Computed values

SrZn3Ga (#107), ε_biax = +0.75% in the (110) plane / WC / calculated band gap Eg: 0.00 eV
C28H22O2S4 (#14), P = 2 GPa / RS-DDH / calculated band gap Eg: 1.81 eV
Ga4Si2TeSe (#82), P = 2 GPa / LMBJ / calculated band gap Eg: 1.33 eV
SbAlCl6 (#12), ε_biax = +1% in the (010) plane / r2SCAN+rVV10 / calculated band gap Eg: 3.91 eV
BiTl2FeO6 (P1), spins up-up-down / HISS / calculated band gap Eg: 2.09 eV
orthorhombic tridymite (silicon(IV) oxide) (#20), uniaxial strain ∥ [100]: +2% / HSE06 / calculated band gap Eg: 7.33 eV [experimental value: unstrained SiO2 (phase not stated): band gap = 9.0 eV (300 K)]
C4H9N5 (C2/c), -1% biaxial strain in the (001) plane / B3PW91 / calculated band gap Eg: 7.28 eV
Ca3W2O7 (#139) / TASK / calculated band gap Eg: 0.00 eV
Sb2Te2Se (#71) / HSE06 / calculated band gap Eg: 0.00 eV [experimental value: Sb2Te2Se (alloy, R-3m): band gap = 0.24 eV (300 K, infrared transmission)]
cubic V4GaS8, ε_biax = +0.75% in the (001) plane / PBEsol / calculated band gap Eg: 0.00 eV [experimental value: unstrained V4GaS8 (cubic lacunar spinel, F-43m): band gap = 0.26 eV (single crystal, 300 K, infrared reflectivity)]
Ta7Ir (#229) / PBEsol / calculated band gap Eg: 0.00 eV
NiPtPdCu (#216) / PBEsol+DMFT / calculated band gap Eg: 0.00 eV
K2TeAt6 (I4/m) / HSE06 / calculated band gap Eg: 1.73 eV
Sb2SSe2 (P-3m1) / r2SCAN+rVV10 / calculated band gap Eg: 0.19 eV [experimental value: Sb2SSe2 (alloy, Pnma): band gap = 1.25 eV (nanostructure, optical absorption)]
CoNiGeSi3 (#160) / HSE12+SOC / calculated band gap Eg: 0.00 eV
Al2PSb (P3m1) / AM05 / calculated band gap Eg: 0.31 eV
Mg3MnO4 (Pmmm), -1.6% biaxial strain in the (010) plane / PBEsol+DMFT / calculated band gap Eg: 4.17 eV
Mg3PN3 (#194), P = 3 GPa / SCAN / calculated band gap Eg: 0.00 eV
Na2LiCu3C6 (#155) / DSH / calculated band gap Eg: 4.18 eV
V2Au (#12) / mBEEF / calculated band gap Eg: 0.00 eV
BeZn2SeTe2 (#156) / LMBJ / calculated band gap Eg: 2.10 eV
tricobalt nitride (Co3N) (#182), biaxially strained by +1.6% in the (10-10) plane, cell otherwise fixed / HSE06 / calculated band gap Eg: 0.00 eV
ScAgTe2 (#156) / HSE06 / calculated band gap Eg: 1.29 eV
Cd3ZnS4 (#215) / GW (G₀W₀@HSE06) / calculated band gap Eg: 2.72 eV